1. FeMnNi3Pd3 (Pmm2, No. 25), [001] axis strained uniaxially by +1.6%: DFT (PBEsol) net magnetic moment μ 1.20 μ_B/atom
2. Cl2InTe2Y, atomically thin sheet: GLLB-SC effective mass of electrons 0.88 m₀
3. Ge8Si7C (Cm), -0.8% uniaxial strain along [001]: DFT-LDA maximum first-shell Ge–neighbour separation r_max 2.448 Å, mean lateral strain ε_lat 0.206 %
4. TaSe2, sheet: DFT (PBEsol) density of states N(E) averaged over approximately E_F ± 0.2 eV 0.797 states/eV per atom, average in-plane Young's modulus of the sheet 90.42 N/m
5. Ag5BiMnO6 (P-31c, No. 163): PBE+U net magnetic moment μ 0.00 μ_B/atom
6. Ca2LiTl (Fm-3m, No. 225): PBE+D3(BJ) atomic volume 27.3 Å3/atom
7. Au3Ni3Sn2 (Pm, No. 6), in the unit cell of Ni3Cu3Sn2: DFT (PBE) density of states N(E) averaged over approximately E_F ± 0.2 eV 0.439 states/eV per atom
8. N8PbSi5 (I-4, No. 82): DFT (PBE) effective mass of electrons 0.49 m₀
9. ordered In0.5Al0.5N (P3m1, No. 156), [0001] axis strained uniaxially by +0.75%: DFT (PBEsol) (remark: without LO-TO splitting) maximum zone-center phonon frequency (no LO-TO splitting) 700 cm^-1
10. ordered Sn0.25Ge0.125Si0.625 (Cm, No. 8), [100] axis strained uniaxially by +2%: DFT (PBEsol) atomic volume 23.8 Å3/atom
11. Ni4SiV3 (Pm, No. 6): DFT (PBEsol) average V-site bond length (first coordination sphere) 2.488 Å
12. AgBiCs2F6 (Fm-3m, No. 225): r2SCAN meta-GGA directional harmonic mean hole mass ⟨1/m_h*⟩⁻¹ 0.831 m₀
13. Al2LaO6Y (I-42m, No. 121), (001) in-plane biaxial strain of -1.5%: HSE06@PBE calculated band-gap energy 5.28 eV
14. HfNbO4 (Cmmm, No. 65): r2SCAN meta-GGA density of states N(E) averaged over approximately E_F ± 0.2 eV 0.433 states/eV per atom, relative energy E_rel (reference: R-3m structure) -82.77 meV atom⁻¹
15. B3As2Sb (Imm2), on the lattice of B3P2Sb: DFT (PBE) modulus of rigidity (Hill average) 125.1 GPa, Hill-averaged Young's modulus 307.4 GPa, Hill-averaged Poisson ratio 0.228, longitudinal wave velocity of the polycrystalline aggregate 7.594 km s⁻¹, polycrystalline shear wave velocity 4.506 km s⁻¹
16. cubic CTa, P = 2.5 GPa: DFT (PBE) density of states N(E) averaged over approximately E_F ± 0.2 eV 0.318 states/eV per atom, mean Fermi speed 9.543 10⁵ m/s, free-carrier plasma energy averaged over all directions 8.231 eV, directionally averaged resistivity–mean free path product 7.013 10⁻¹⁶ Ω m² [observed: CTa (Fm-3m) at ambient pressure: plasma energy 7.9 eV (fit to optical phase data)]
17. AgAlCoPt (P4mm, No. 99): SevenNet-l3i5 (machine-learned potential) lowest zone-center optical phonon frequency (negative if imaginary) 75.27 cm^-1
18. WMoTe4 (P21/m): PBE+D3(BJ) atomic volume 24.3 Å3/atom
19. cubic perovskite BaO3Zr, [111] axis strained uniaxially by +1.2%: revPBE lowest zone-center optical phonon frequency (negative if imaginary) 84.62 cm^-1
20. Ge2O8SnZr (Pmm2, No. 25): DFT (PBE) (remark: doubtful: it includes the strain energy of another functional's geometry) formation enthalpy -1.73 eV atom⁻¹
21. AlNbO4 (Cmmm, No. 65), under biaxial strain of +2.4% in the (010) plane, other dimensions fixed: HSE06@PBE calculated direct gap E_g,dir 3.425 eV
22. CoNi2Al (R-3m), on the lattice of CoCu2Al: DFT (PBE) density of states N(E) averaged over approximately E_F ± 0.2 eV 1.055 states/eV per atom, mean Fermi speed 2.774 10⁵ m/s, spin polarization near the Fermi level -53.60 %, largest atomic spin magnetic moment 1.845 Bohr magnetons
23. ordered BaZr0.5Ti0.5O3 (P4mm, No. 99): SCAN (remark: doubtful: it includes the strain energy of another functional's geometry) formation enthalpy -3.56 eV atom⁻¹
24. ordered Ga0.625Sc0.375N (P3m1, No. 156): PET-OMat-S (machine-learned potential) B_0 149 GPa